Sc4Se3SCl4 (space group Fmm2), +2% biaxial strain in the (001) plane | SevenNet-l3i5+D3(BJ) (machine-learned potential) (remark: without LO-TO splitting) | highest optical phonon frequency at Γ: 306 cm-1
ZnPt3V2 (space group P4/mmm, #123) | SevenNet-l3i5 (machine-learned potential) (remark: without LO-TO splitting) | highest optical phonon frequency at Γ: 275 cm-1
MnTi7Ge4 (space group C2/m, #12) | DFT-r2SCAN (remark: without LO-TO splitting) | highest optical phonon frequency at Γ: 371 cm-1
Ba3Na3AsSb2 (space group P-62m, #189) | DFT-PBEsol (remark: without LO-TO splitting) | highest optical phonon frequency at Γ: 176 cm-1
pyrophanite (MnTiO3) | DFT-r2SCAN (remark: not the ground state; without LO-TO splitting) | highest optical phonon frequency at Γ: 662 cm-1; vs expt.: highest zone-centre phonon 684 cm⁻¹ (ilmenite, ceramic, 300 K, Raman spectroscopy)
Pt3HfS8 (space group P-3m1, #164), -3% (0001) biaxial strain | r2SCAN+D3(BJ) (remark: without LO-TO splitting) | highest optical phonon frequency at Γ: 360 cm-1
Cd3Mg2Se2Te3 (space group Imm2, #44) | DFT-r2SCAN (remark: without LO-TO splitting) | highest optical phonon frequency at Γ: 291 cm-1
LiCsO (space group P4/nmm, #129) | DFT (LDA) (remark: without LO-TO splitting) | highest optical phonon frequency at Γ: 573 cm-1
ordered Sn0.25Si0.75 (space group Cm, #8), +3% (001) biaxial strain | DFT-PBEsol (remark: without LO-TO splitting) | highest optical phonon frequency at Γ: 457 cm-1
RhLaAs (space group I41md, #109), -1.5% (001) biaxial strain | DFT-r2SCAN (remark: without LO-TO splitting) | highest optical phonon frequency at Γ: 241 cm-1
In6P5Sb (space group P3m1, #156) | DFT-r2SCAN (remark: without LO-TO splitting) | highest optical phonon frequency at Γ: 329 cm-1
hexagonal ZrO (space group P-62m, #189) | DFT-HSE06 (remark: without LO-TO splitting) | highest optical phonon frequency at Γ: 536 cm-1